Calculations on Zn₂AsBr (R3m) with PET-OMAD-S+D3(BJ) (machine-learned potential) yield a lowest optical phonon at the zone centre (negative if imaginary) of 34.39 cm⁻¹. With PET-MAD-S 1.6 (machine-learned potential), we obtain for Al₂B₂N₃P (Cm) a bulk modulus of 153 GPa. Calculations on Mo3ReTe8 (Pmm2) with rVV10 yield a formation energy of -0.07 eV/atom. With DFT-LDA, we obtain for RuWO₅ (Amm2) a density of states within about 0.4 eV of the Fermi level of 0.263 states/eV per atom. With DFT (PBEsol), we obtain for the ordered GeS₀.₂Te₀.₈ (010) surface (Cm) (thickness t = 6.1 Å) an electron affinity of 4.25 eV. Calculations on a neutral vacancy on the Si sublattice (VSi) in LaMnSi (P4/nmm) (supercell size: 24 atoms) with DFT (PBE) yield a mean outward shift of the defect site's first shell of neighbours of -0.048 Å and a largest shift of a host atom of 0.088 Å. With HSE06 hybrid DFT, we obtain for the rutile-type CaBr₂ (001) surface (thickness t = 11.0 Å) a calculated band gap of 5.24 eV. Calculations on B replacing Si (BSi) (site 4 of 5) in SnSi₅Ge₆ (Pm) (site fraction 1/10) with DFT-LDA yield a calculated gap between filled and empty levels of 0.000 eV. With DFT (PBEsol), we obtain for the 2H-BaMnO₃ (112̄0) surface (P6₃/mmc) (thickness t = 5.8 Å) (remark: not the ground state) a largest spin moment on one atom of 2.646 μB. With DFT (PBE), we obtain for Ba₃B₆Ge₂O₁₆ (P1̄) a volume of 12.5 Å³/atom. In experiments on Ba3B6Ge2O16 (P-1), the volume is 11.74 Å³/atom (293 K, diffraction). With DFT (PBE), we obtain for a neutral Ge vacancy in GeP3 (R-3m) (32-atom cell, Ge-rich) (remark: doubtful: it includes the strain energy of another functional's geometry) a formation energy of 0.97 eV. Calculations on the ordered InAs₀.₅Sb₀.₅ (112̄0) surface (P3m1) (thickness t = 8.9 Å) with SCAN yield an electron affinity of 3.89 eV. Calculations on the (100) surface of FeB-type HfSi (Pnma) (17.1 Å film) with r2SCAN meta-GGA yield a surface energy of 2.63 J/m2. Calculations on SnGeS₂Se₂ (Pm) with PBE+D3(BJ) yield a formation energy of -0.33 eV/atom. With DFT (PBE), we obtain for a neutral vacancy on the Ti sublattice (VTi) in HfTiN (Pmn2₁) (pure-element reservoirs, 24-atom supercell) a formation energy of 3.60 eV. With DFT (PBEsol), we obtain for the tetragonal ZrO₂ (100) surface (thickness t = 3.6 Å) an electron affinity of 2.64 eV. When ZrO2 (phase not stated) is measured, the electron affinity is 2.5 eV. Calculations on the (001) face of zabuyelite (Li₂CO₃) (thickness t = 8.4 Å) with r2SCAN meta-GGA yield an electron affinity of 0.61 eV. Calculations on a sheet of MoSSe (P-3m1) (2 layers) with vdW-DF-cx yield an ionization potential of 4.68 eV. Calculations on the Ca₃SnH₂ (110) surface (Cmcm) (thickness t = 13.8 Å) with PET-OMat-S (machine-learned potential) yield a surface energy of 0.62 J/m2. With HSE03, we obtain for a neutral vacancy on the As sublattice (VAs) (next to 4 Al) in ordered In₀.₄Al₀.₆As (Cm) (supercell size: 30 atoms) a calculated widest gap near the Fermi level of 0.221 eV, a calculated gap between filled and empty levels of 0.056 eV, a net spin moment of the cell of 1 μB and a largest spin moment on one atom of 0.106 μB. Calculations on ordered SnS₁.₂₅Te₀.₇₅ (Pm) with PBE+D3(BJ) yield a mean distance from Te to its 3 nearest neighbours of 2.926 Å. With PBE+D3(BJ), we obtain for In₆Te₅S (Cm) a hole mass (harmonic mean over directions) of 0.213 m_e. With PBEsol+D3, we obtain for a neutral Sb-on-Se antisite (next to 3 Sb) in BiSbSe3 (R3m) (under -0.5% of biaxial strain in the (0001) plane, 35-atom cell, from the pure elements) (remark: doubtful: it includes the strain energy of another functional's geometry) a formation energy of 0.95 eV. Calculations on the K2NiF4-type Ba₂RuO₄ (001) surface (I4/mmm) (thickness t = 13.3 Å) with DFT-LDA yield a density of states within about 0.2 eV of the Fermi level of 0.584 states/eV per atom. With AM05, we obtain for ZrTi₂Ta₂N₅ (Immm) a density of states within about 0.4 eV of the Fermi level of 0.423 states/eV per atom. With DFT (PBEsol), we obtain for a (001) film of Mn₂Fe₃ (~13 Å slab cut parallel to the {310} planes of the cubic parent structure) a work function of 4.09 eV. With rev-vdW-DF2, we obtain for a sheet of PbSiCSn (Pmm2) (1 layer) (remark: doubtful) a work function of 4.54 eV. Calculations on Al₅InP₆ (Cm) with DFT (PBEsol) (remark: without LO-TO splitting) yield a highest zone-center phonon of 440 cm-1. Calculations on LaPtGa (P6̄2m) with PET-MAD-S 1.6 (machine-learned potential) yield a shear modulus (Hill average) of 27.19 GPa, a Young's modulus (Hill average) of 73.50 GPa, an elastic constant C11 of 100.3 GPa, an elastic constant C12 of 62.58 GPa, an elastic constant C13 of 73.00 GPa and an elastic constant C33 of 142.8 GPa. Calculations on the WTiO₄ (100) surface (Cmmm) (thickness t = 13.3 Å) with DFT (PBE) (remark: doubtful: it includes the strain energy of another functional's geometry) yield a surface energy of 0.69 J/m2. Calculations on a sheet of B₄P₃N with HSE06 hybrid DFT yield an electron affinity of 3.47 eV. With PET-OMAD-S (machine-learned potential), we obtain for Nb replacing Mo (NbMo) (next to 6 Se) in MoSeTe (P6̄m2) (site fraction 1/8) (remark: doubtful: it includes the strain energy of another functional's geometry) a substitution energy of -1.09 eV.